Simulation summary

## YNaAsBr (space group R3m, no. 160), +2% biaxial strain parallel to (0001)
DFT-LDA results
E(ε) − E(0): 5.243 meV/atom
mean biaxial stress (tension positive): 1.625 GPa

## hexagonal InNi₂ (space group P6₃/mmc, no. 194), 2 GPa
r2SCAN meta-GGA results
remark: doubtful
near-Fermi-level density of states (DOS, window half-width ≈ 0.2 eV): 0.607 states/eV per atom

## B2 AuMn (space group Pm3̄m, no. 221)
DFT (PBE) results
crystallographic density Dx: 12.78 g cm⁻³
mean nearest-neighbour distance: 2.770 Å
lattice parameter a: 3.199 Å
mean distance between the gold site and the 8 closest atoms: 2.770 Å
lab value: a = 3.255 Å (β, CsCl type)

## Co₆HfGe₄Si₂ (space group P6̄m2, no. 187), -2% biaxial strain parallel to (112̄0)
DFT (PBEsol) results
near-Fermi-level density of states (DOS, window half-width ≈ 0.4 eV): 0.642 states/eV per atom
E(ε) − E(0): 15.03 meV/atom
mean biaxial stress (tension positive): -9.990 GPa

## RuLaCa₂O₆ (space group R3̄, no. 148)
DFT-LDA results
largest on-site spin moment: 1.718 μ_B

## Cu₂Sr₂SiGe (space group Pmm2, no. 25)
PET-OMat-S (machine-learned potential) results
modulus of rigidity (Hill average): 24.20 GPa
Young's modulus (Voigt–Reuss–Hill average): 62.52 GPa

## Pb2Cd2SnTe5 (space group R3m), +1.5% biaxial strain in the (0001) plane, other dimensions held
r2SCAN meta-GGA results
E(ε) − E(0): 4.160 meV/atom
mean biaxial stress (tension positive): 1.478 GPa

## CdCa₅O₆ (space group Cm, no. 8)
DFT (PBEsol) results
E_form: -2.64 eV atom⁻¹

## Mg4TiN4 (space group P-43m)
PET-MAD-S 1.6 (machine-learned potential) results
mean atomic volume: 12.3 Å³ per atom

## CdPb₄Se₃Te₂ (space group Cm, no. 8)
DFT (PBE) results
hole eff. mass (directional harmonic avg.): 0.296 m_e
modulus of rigidity (Hill average): 13.40 GPa
Young's modulus (Voigt–Reuss–Hill average): 36.38 GPa
Poisson's ratio (Hill): 0.357
isotropic aggregate VP: 2.789 km s⁻¹

## zinc monoxide (ZnO)
PW91 results
c33: 206.2 GPa
c44: 37.42 GPa
lab value: C33 = 210.9 GPa (single crystal, 300 K), C44 = 42.47 GPa (single crystal, 300 K)

## corundum-type diindium trioxide, +2.25% [112̄0] uniaxial strain, lateral dimensions fixed
PET-OMat-S (machine-learned potential) results
E(ε) − E(0): 5.248 meV/atom
uniaxial stress (tension positive): 5.524 GPa

## AuPd (space group R3̄m, no. 166), +2.4% biaxial strain parallel to (0001)
r2SCAN meta-GGA results
near-Fermi-level density of states (DOS, window half-width ≈ 0.2 eV): 0.581 states/eV per atom
mean magnitude of the group velocity on the Fermi surface: 5.226 10⁵ m/s
mean biaxial stress (tension positive): 4.724 GPa

## Sc₄YN₅ (space group R3̄m, no. 166)
PET-MAD-S 1.6 (machine-learned potential) results
mean atomic volume: 11.9 Å³ per atom

## Nb₂W₂GeSi₇ (space group Pm, no. 6)
DFT (PBE) results
theoretical band gap Eg: 0.00 eV

## AlAg (space group Pm-3m)
DFT (PBEsol) results
near-Fermi-level density of states (DOS, window half-width ≈ 0.2 eV): 0.450 states/eV per atom
mean magnitude of the group velocity on the Fermi surface: 8.547 10⁵ m/s

## HfSnS4 (space group P-3m1), -1.2% biaxial strain in the (0001) plane
GW (G0W0 from PBE) results
theoretical minimum direct band gap: 2.553 eV

## PbSi₅Ge₆ (space group P3m1, no. 156)
PET-OMat-S (machine-learned potential) results
lowest optical phonon frequency at Γ (imaginary shown as negative): 27.52 1/cm

## elemental bismuth-IV
DFT (PBE) results
mean atomic volume: 32.6 Å³ per atom
lab value: Bi (R-3m): volume = 34.99 Å³/atom (4 K, diffraction)

## Ru₂CrTiN₂ (space group P4mm, no. 99)
PET-OMat-S (machine-learned potential) results
remark: without LO-TO splitting
maximum zone-center phonon frequency (no LO-TO splitting): 625 1/cm

## SiWO₅ (space group Pm, no. 6), +1% biaxial strain parallel to (001)
MACE-MPA-0 (machine-learned potential) results
mean atomic volume: 14.3 Å³ per atom

## vacancy-ordered double perovskite cesium hexaiodotellurate(IV)
PBE+SOC results
theoretical band gap Eg: 0.91 eV
lab value: optical gap = 1.59 eV (UV-vis reflectance)

## Nb₂TaHfN₄ (space group P6̄m2, no. 187), P6̄m2 ordering, 20% unlike pairs
DFT (PBEsol) results
remark: doubtful: it includes the strain energy of another functional's geometry
configurational energy relative to the ordered P6̄m2 structure containing 40% unlike pairs: -1.211 meV/atom

## CuAgZr₂Si₄ (space group P4̄m2, no. 115), uniaxial strain ∥ [110]: -1%
DFT-LDA results
near-Fermi-level density of states (DOS, window half-width ≈ 0.2 eV): 0.385 states/eV per atom
E(ε) − E(0): 1.206 meV/atom
uniaxial stress (tension positive): -2.669 GPa